Calculated properties

According to HSE06, hexagonal Ba₂Zn₂SiSn [P6̄m2] has a density of states within about 0.2 eV of the Fermi level of 0.187 states/eV per atom, a shear modulus (Hill average) of 28.70 GPa, a Young's modulus (Hill average) of 69.97 GPa, an elastic constant C11 of 89.27 GPa, an elastic constant C12 of 22.04 GPa and an elastic constant C13 of 24.82 GPa.
As measured, Ta3Si (P42/n) has a formation enthalpy of -36.9 kcal/mol, or -0.4 eV/atom (298 K). At the MS-B86bl level, Ta3Si [Pm-3m] shows an energy of formation of -0.13 eV/atom.
According to HSE06, trigonal intermetallic Ti₂AgAl₃ [P3m1] has a density of states within about 0.2 eV of the Fermi level of 0.449 states/eV per atom, a shear modulus (Hill average) of 44.84 GPa, a Young's modulus (Hill average) of 117.6 GPa, an elastic constant C11 of 158.9 GPa, an elastic constant C12 of 87.42 GPa and an elastic constant C13 of 51.55 GPa.
According to LDA, tetragonal NaLiBaSnO₄ [I4̄] has a hole mass (harmonic mean over directions) of 1.932 m_e.
At the LDA level, triclinic YPSe₄ [P1̄] (remark: doubtful: it includes the strain energy of another functional's geometry) shows an energy of formation of -0.80 eV/atom.
According to r2SCAN+rVV10, CoNiCu4 [P4/mmm] has a density of states within about 0.2 eV of the Fermi level of 0.554 states/eV per atom, a spin polarisation near the Fermi level of -20.57 % and a largest spin moment on one atom of 1.912 μB.
At the LDA level, tetragonal intermetallic ScPtNi₂ [P4/mmm] (under 10 GPa) shows a net moment of 0.02 μB/atom.
At the SOGGA11 level, tetragonal intermetallic CaRuGa₂ [P4/mmm] shows an elastic constant C13 of 48.11 GPa, an elastic constant C33 of 120.8 GPa, an elastic constant C44 of 48.92 GPa, a Poisson's ratio (Hill average) of 0.248, a longitudinal speed of sound in a polycrystal of 4.724 km/s and a transverse speed of sound in a polycrystal of 2.735 km/s.
At the r2SCAN level, orthorhombic ZrTi₃N₂ (zirconium titanium nitride) [Imma] (under 2 GPa) shows a lowest optical phonon at the zone centre (negative if imaginary) of 67.56 cm⁻¹.
When unstrained TiN (Fm-3m) is measured, the volume is 9.51 Å³/atom (diffraction). At the PBEsol level, rock salt TiN ((111) in-plane biaxial strain of +2%) shows a volume of 9.5 Å³/atom.
According to PET-MAD-S 1.6 (machine-learned potential), tetragonal intermetallic CaMgZn₂Cd [I4̄m2] has a lowest optical phonon at the zone centre (negative if imaginary) of 101.1 cm⁻¹.
At the PET-OMAD-S+D3(BJ) (machine-learned potential) level, BaCdOTe [P63mc] shows a lowest optical phonon at the zone centre (negative if imaginary) of 40.91 cm⁻¹, a mean lattice thermal conductivity at 300 K of 2.113 W/(m K), a lattice thermal conductivity across the c axis at 300 K of 2.412 W/(m K), a lattice thermal conductivity along the c axis at 300 K of 1.514 W/(m K) and a mean lattice thermal conductivity at 300 K with a single isotope of each element of 2.128 W/(m K).
According to PET-OMat-S (machine-learned potential), tetragonal intermetallic BaCuAl₃ [I4mm] has an energy of formation of -0.22 eV/atom.
At the BLYP level, tetragonal PdGe (palladium germanide) [P4/nmm] shows a density of states within about 0.2 eV of the Fermi level of 0.262 states/eV per atom and a mean Fermi velocity of 7.114 10⁵ m/s.
According to PET-OMat-S (machine-learned potential), B2NP [P-4m2] (+2.4% biaxial strain in the (110) plane) has a volume of 9.0 Å³/atom.
According to r2SCAN, cubic intermetallic TiAuGa [F4̄3m] (same cell size and shape as HfAuGa) has a mean distance to the nearest neighbour of 2.690 Å and a mean distance from the Ti site to its 4 nearest neighbours of 2.690 Å.
Experiment gives unstrained Ga0.5In0.5As (alloy, F-43m) a band gap of 0.75 eV. According to PBEsol+SOC, CuAu-I ordered InGaAs₂ (+1% strain applied along the [001] axis) has a theoretical band gap of 0.00 eV.
According to PBEsol, orthorhombic Sr₂SnS₃Se [Ama2] has a lowest optical phonon at the zone centre (negative if imaginary) of 26.76 cm⁻¹.
At the HSE06 level, orthorhombic Nb₃B₄ (niobium boride) [Immm] (shear strain of +4.5% between the [010] and [001] directions) (remark: without LO-TO splitting) shows a top optical phonon of 771 cm-1.
At the LDA level, rhombohedral LaCoH₆ (lanthanum cobalt hydride) [R3̄m] shows a static permittivity of 28.4.
At the LDA level, defect zinc blende Si₃P₄ ((110) in-plane biaxial strain of -0.75%) shows a theoretical band gap of 0.22 eV.
At the r2SCAN level, trigonal ScGaAl₂N₄ (scandium gallium aluminum nitride) [P3m1] shows a hole mass (harmonic mean over directions) of 0.841 m_e.
According to PBEsol, rhombohedral In₃Ga₄As₇ (indium gallium arsenide) [R3m] has a bulk modulus of 61 GPa.
In experiments on BiFeO3 (R3c), the volume is 12.48 Å³/atom (diffraction). At the PBEsol level, rhombohedral BiFeO₃ [R3c] shows a volume of 12.1 Å³/atom.